* antifluorite rubidium oxide, at a pressure of 2 GPa: SCAN V/N 24.0 Å^3/atom [measured: Rb2O (Fm-3m) at ambient pressure: volume 25.52 Å³/atom (diffraction)]
* C5H6O2 (#14), at a pressure of 1.5 GPa: PET-OMAD-S+D3(BJ) (machine-learned potential) (remark: without LO-TO splitting) highest Γ-point phonon frequency 3131 cm⁻¹